First-principles data

- BaAl2Zr2O8 (P-3): HSE06 hybrid DFT calculated band gap 5.82 eV
- PdCuAsO (P4/nmm), -0.75% (001) biaxial strain: MS-B86bl calculated band gap 0.00 eV
- SnSi7 (P-4m2): PBE0@PBE calculated band gap 1.41 eV
- C2H8FN4O4P (Cc), at a pressure of 3 GPa: HSE06+D3(BJ) calculated band gap 6.55 eV
- CsRbWO4 (I-4): DD-r²SCANH calculated band gap 8.52 eV
- Sc2CuS (Cmcm): r2SCAN meta-GGA calculated band gap 0.00 eV
- UFeGa5 (P4/mmm): PBEsol+SOC calculated band gap 0.00 eV [experiment: band gap 0 eV (a metal, no gap)]
- SrTiH4 (R-3m), at 4 GPa: PBEsol+DMFT calculated band gap 0.00 eV
- Ba2AsBr (R-3m): HSE06 hybrid DFT calculated band gap 1.90 eV
- InSb3STe5 (Cm): r2SCAN meta-GGA calculated band gap 0.43 eV
- Pd2F5 (C2/c): HSE06 hybrid DFT calculated band gap 0.00 eV
- Cr2ZrTi2CN4 (Imm2): r2SCAN meta-GGA calculated band gap 0.00 eV
- FePt4Zn (P4/mmm): HSE06 hybrid DFT calculated band gap 0.00 eV
- CsAlSe3 (Cc): BEEF-vdW calculated band gap 1.92 eV
- K2FeFCl4 (P4/mmm): HSE06 hybrid DFT (remark: not the ground state) calculated band gap 2.76 eV
- Zn2CuGaSe4 (Fmm2): Hartree-Fock calculated band gap 8.72 eV
- CSe2 (Pa-3), at a pressure of 1 GPa: HSE06 hybrid DFT calculated band gap 2.95 eV
- KSnTa2O6 (Fm-3m): r2SCAN meta-GGA calculated band gap 0.00 eV
- Ta3Nb2Rh (P4/mmm): GGA-PBEsol calculated band gap 0.00 eV
- Sr2CuAuIn4 (Amm2): WC calculated band gap 0.00 eV
- Cu3AsS3Se (Cm): HSE12s (remark: doubtful) calculated band gap 0.59 eV
- chalcopyrite AgAlSe2: DFT-LDA calculated band gap 1.04 eV [experiment: band gap 2.55 eV]
- titanite-type CaGe2O5 (C2/c), under +3.6% shear between [100] and [010]: PBEsol0 calculated band gap 5.28 eV
- Tl2NiH4 (I4/mmm): GGA-PBEsol calculated band gap 0.00 eV
- NiZn2O4 (Imma), -0.75% (010) biaxial strain: HSE06 hybrid DFT (remark: doubtful) calculated band gap 0.77 eV
- FeIr2 (P21/m): BEEF-vdW calculated band gap 0.00 eV
- TaVSi2As2 (P4mm), +3.6% (110) biaxial strain: N12-SX calculated band gap 0.00 eV
- Ag2Al (I4/mmm): DFT-LDA calculated band gap 0.00 eV
- TaW6Ru (P4/mmm): GGA-PBEsol calculated band gap 0.00 eV
- Ga5Al3Bi8 (Amm2), on the lattice of Ga5Al3Sb8: HSE06 hybrid DFT calculated band gap 0.00 eV
- tetragonal InTe (I4/mcm), +2.4% axial strain along [001] at fixed cross-section: r2SCAN meta-GGA calculated band gap 0.17 eV [experiment: unstrained InTe (I4/mcm): band gap 0.22 eV (polycrystal, optical absorption)]
- monoclinic AgCNS: GW (G0W0 from r²SCAN) calculated band gap 3.82 eV [experiment: AgCNS (C2/c): band gap 3.4 eV (powder, nanostructure, diffuse reflectance)]